| Crystal | Symmetry | Method | Remark | Result | experiment |
|---|---|---|---|---|---|
| gray arsenic | No. 166 | r²SCAN | it relaxed far from the starting structure | G_iso 13.6 GPa; elastic stiffness coefficient c11 115 GPa | C11 = 123.6 GPa (α-As) |
| α-GeTe | R3m | DFT-LDA | - | G_iso 35.6 GPa; effective isotropic Young modulus Y 85.2 GPa; effective isotropic Poisson ratio 0.197; elastic stiffness coefficient c11 113 GPa; elastic stiffness coefficient c12 19.1 GPa; elastic stiffness coefficient c13 27.9 GPa | shear modulus = 23.4 GPa (ultrasonic pulse-echo time of flight), Young's modulus = 50.9 GPa (resonant ultrasound spectroscopy at room temperature), Poisson's ratio = 0.25 (rhombohedral, ceramic, 300 K, derived from ultrasonic sound velocities) |
| cubic Laves phase Cu₂Mg | - | revPBE | - | G_iso 36.2 GPa; effective isotropic Young modulus Y 95.1 GPa; effective isotropic Poisson ratio 0.315; elastic stiffness coefficient c11 123 GPa; elastic stiffness coefficient c12 67.2 GPa; elastic stiffness coefficient c13 67.2 GPa | shear modulus = 36 GPa (Voigt average from measured stiffnesses), C11 = 125 GPa, C12 = 71.7 GPa |
| LiYF4 | I41/a | optB86b-vdW | - | G_iso 32.4 GPa; effective isotropic Young modulus Y 86.2 GPa; effective isotropic Poisson ratio 0.328; elastic stiffness coefficient c11 122 GPa; elastic stiffness coefficient c12 54.8 GPa; elastic stiffness coefficient c13 61.5 GPa | shear modulus = 32 GPa, Young's modulus = 75 GPa, Poisson's ratio = 0.33 (laser rod material), C11 = 121 GPa (ultrasonic), C12 = 60.9 GPa (single crystal), C13 = 52.6 GPa (single crystal) |
| AuLaSb₂ | No. 129 | revPBE | - | G_iso 27.6 GPa; effective isotropic Young modulus Y 72.0 GPa; effective isotropic Poisson ratio 0.305; elastic stiffness coefficient c11 104 GPa; elastic stiffness coefficient c12 43.4 GPa; elastic stiffness coefficient c13 47.1 GPa | - |
| Na | Im-3m | AM05 | - | G_iso 2.78 GPa; effective isotropic Young modulus Y 7.40 GPa; effective isotropic Poisson ratio 0.334; elastic stiffness coefficient c11 8.4 GPa; elastic stiffness coefficient c12 6.9 GPa; elastic stiffness coefficient c13 6.9 GPa | shear modulus = 2.53 GPa (bcc, 298 K), Young's modulus = 6.8 GPa (bcc, 298 K), Poisson's ratio = 0.34 (bcc, 298 K, annealed), C11 = 7.3 GPa (cubic, single crystal, 298 K, adiabatic), C12 = 6.3 GPa (single crystal, 298 K) |
| rock salt lithium fluoride | - | LAK | - | G_iso 56.6 GPa; effective isotropic Young modulus Y 137 GPa; effective isotropic Poisson ratio 0.208; elastic stiffness coefficient c11 137 GPa; elastic stiffness coefficient c12 48.8 GPa; elastic stiffness coefficient c13 48.8 GPa | shear modulus = 51.5 GPa (treated as isotropic solid), Young's modulus = 116 GPa (cubic, polycrystal, 293 K), Poisson's ratio = 0.225, C11 = 113 GPa (single crystal), C12 = 43.3 GPa (single crystal, 298 K) |